{"formula": "NiSrK2N6O12", "sg": "No. 202", "case": "at 3 GPa", "xc": "PBEsol", "magnetic moment [μB/atom]": 0.09}
{"formula": "LiTi3S6", "sg": "P-3m1", "xc": "PBE+D3(BJ)", "length of lattice vector a [angstrom]": 3.366, "unit-cell parameter c [angstrom]": 17.15, "crystallographic density Dx [g/cc]": 3.384, "mean nearest-neighbour distance [angstrom]": 2.422, "distance from lithium to the closest atom in its first coordination shell [angstrom]": 2.495, "d_max from Li to its first coordination shell [angstrom]": 2.495}
{"formula": "AlB3N4", "sg": "No. 25", "xc": "LDA", "remark": "doubtful: it includes the strain energy of another functional's geometry", "E_f [eV per atom]": -1.30}
{"formula": "alpha-HgS", "xc": "LDA", "hole effective mass mh* harmonically averaged over directions [m0]": 0.847}
{"formula": "SnCu2Ag", "sg": "No. 160", "xc": "PBEsol", "D(E) averaged from about 0.2 eV below to about 0.2 eV above EF [states/eV per atom]": 0.221}
{"formula": "CrHf", "sg": "No. 187", "xc": "LAK", "magnetic moment [μB/atom]": 1.21}
{"formula": "GeInSbTe4", "case": "two-dimensional crystal", "xc": "PBE", "remark": "doubtful", "ionisation energy [eV]": 5.26}
{"formula": "ZrZn2GeO6", "sg": "No. 146", "xc": "PBE", "volume [Å3/atom]": 11.1}
{"formula": "BiRbK2Cl6", "sg": "No. 225", "xc": "LDA", "volume [Å3/atom]": 35.0}
{"formula": "AlBiPAs", "sg": "No. 156", "xc": "PBE", "volume [Å3/atom]": 28.6}
{"formula": "Co7Fe", "sg": "No. 123", "case": "+3.38% shear strain between [110] and [001]", "xc": "PBE", "magnetic moment [μB/atom]": 1.75}
{"formula": "GaNi6Si", "sg": "No. 123", "case": "+1% uniaxial strain along [110]", "xc": "LDA", "length of lattice vector a [angstrom]": 3.481, "unit-cell parameter c [angstrom]": 6.876, "crystallographic density Dx [g/cc]": 8.969, "mean nearest-neighbour distance [angstrom]": 2.420, "distance from gallium to the closest atom in its first coordination shell [angstrom]": 2.449, "d_max from Ga to its first coordination shell [angstrom]": 2.483}
{"formula": "TaBiBa2O6", "sg": "No. 87", "xc": "LDA", "volume [Å3/atom]": 15.1}
{"formula": "Sn2NiAu", "sg": "No. 156", "xc": "SevenNet-l3i5 (machine-learned potential)", "remark": "without LO-TO splitting", "maximum zone-center phonon frequency (no LO-TO splitting) [1/cm]": 232}
{"formula": "AlAg", "sg": "No. 187", "case": "+2.4% biaxial strain in the (0001) plane", "xc": "PET-MAD-S 1.6 (machine-learned potential)", "softest optical mode frequency at q = 0 (negative if unstable) [1/cm]": 128.1}
{"formula": "Mg2LaTaO6", "sg": "R-3", "case": "+2% biaxial strain in the (0001) plane", "xc": "HSE06@PBE", "computed min. direct gap [eV]": 5.762}
{"formula": "NbVO5", "sg": "Pnma", "xc": "PBEsol", "d_max from V to its first coordination shell [angstrom]": 1.733}
{"formula": "Li6Hf2O7", "sg": "C2/c", "xc": "r2SCAN+rVV10", "remark": "doubtful: it includes the strain energy of another functional's geometry", "E_f [eV per atom]": -2.92}
{"formula": "AgLiH2", "sg": "No. 31", "xc": "PBE", "B0 [GPa]": 44}
{"formula": "Pt3Cs2S2Se2", "sg": "No. 42", "case": "-1.5% uniaxial strain along [100]", "xc": "SevenNet-l3i5 (machine-learned potential)", "strain energy [meV per atom]": 0.553, "uniaxial stress (tension positive) [GPa]": -0.379}
{"formula": "ZrSi3C4", "sg": "P3m1", "xc": "r2SCAN", "computed min. direct gap [eV]": 1.142}
{"formula": "Ir2MoSi6", "sg": "No. 164", "case": "at 5 GPa", "xc": "RPBE+SOC", "D(E) averaged from about 0.2 eV below to about 0.2 eV above EF [states/eV per atom]": 0.350}
{"formula": "NbLaBa2O6", "sg": "No. 12", "case": "-3% biaxial strain in the (001) plane, other dimensions held", "xc": "PBE", "computed bandgap [eV]": 3.08}
{"formula": "Si3Ge5", "sg": "P-43m", "xc": "MACE-MPA-0 (machine-learned potential)", "B0 [GPa]": 76}
{"formula": "ordered In0.5Ga0.5Se", "sg": "No. 23", "case": "+1% biaxial strain in the (001) plane", "xc": "PBE", "length of lattice vector a [angstrom]": 6.684, "lattice constant b [angstrom]": 8.074, "unit-cell parameter c [angstrom]": 8.021, "crystallographic density Dx [g/cc]": 5.255, "mean nearest-neighbour distance [angstrom]": 2.711, "distance from indium to the closest atom in its first coordination shell [angstrom]": 2.645}
{"formula": "Fe15Lu5C4", "sg": "No. 123", "xc": "PBE", "volume [Å3/atom]": 12.2}
{"formula": "Al4GaN5", "sg": "R3m", "xc": "PBEsol", "volume [Å3/atom]": 10.7}
{"formula": "w-AlN", "case": "-1% uniaxial strain along [0001]", "xc": "PET-OMat-S (machine-learned potential)", "remark": "without LO-TO splitting", "maximum zone-center phonon frequency (no LO-TO splitting) [1/cm]": 715, "expt.": "AlN (F-43m): highest zone-centre phonon = 646 cm⁻¹ (film, infrared spectroscopic ellipsometry)"}
{"formula": "Co2EuP2", "sg": "No. 139", "xc": "PBEsol", "volume [Å3/atom]": 14.0}
{"formula": "GaTe", "case": "two-dimensional crystal, +1.5% biaxial strain in its plane", "xc": "r2SCAN", "electron affinity χ [eV]": 3.77}
{"formula": "Sr3In3Si2TaO14", "sg": "No. 150", "xc": "r2SCAN", "E_f [eV per atom]": -2.77}
{"formula": "SnGeSi2O8", "sg": "No. 65", "case": "at 20 GPa", "xc": "rigid-ion Morse (force field)", "volume [Å3/atom]": 8.9}